DFT results

* NbSeSH in R3m, -4.5% [11-20] uniaxial strain: r²SCAN+D3(BJ) volume 15.4 Å³ per atom
* ZrPo in P63/mmc, +1% [1-100] uniaxial strain: DFT (LDA) volume 25.1 Å³ per atom [measured: unstrained ZrPo (P63/mmc): volume 24.30 Å³/atom (diffraction)]
* Ba2MgUO6 in Fm-3m, +2% biaxial strain in the (111) plane: PET-OMat-S+D3(BJ) (machine-learned potential) volume 15.3 Å³ per atom
* Cd5HgS5Te in P3m1: DFT (r2SCAN) volume 27.0 Å³ per atom
* Y2PdPtGa4Al8 in I4/mmm: DFT (r2SCAN) volume 18.1 Å³ per atom
* MgY3Rh3Zn2 in Amm2: DFT (r2SCAN) volume 19.3 Å³ per atom
* Sr2AlNbO6 in Fm-3m, +3% biaxial strain in the (001) plane: PET-OMat-S (machine-learned potential) volume 12.7 Å³ per atom
* Ru2RhAl3 in P4/mmm: BEEF-vdW volume 13.6 Å³ per atom
* Pb3Zn4Te7 in Cm: DFT (r2SCAN) volume 35.1 Å³ per atom
* NbRu2Al in Fm-3m: PET-OMat-S (machine-learned potential) volume 14.9 Å³ per atom [measured: volume 14.43 Å³/atom (diffraction)]
* wurtzite InP in P63mc: DFT-PBEsol volume 25.4 Å³ per atom [measured: InP (F-43m): volume 25.27 Å³/atom (diffraction)]
* CaNb2S6 in C2/m, -2% uniaxial strain along [100]: DFT (r2SCAN) volume 24.4 Å³ per atom